First-principles data

compound, method, atomic volume [A^3/atom], observed
α-elemental tin, GFN1-xTB (tight binding), 34.4, volume = 34.19 Å³/atom (diffraction)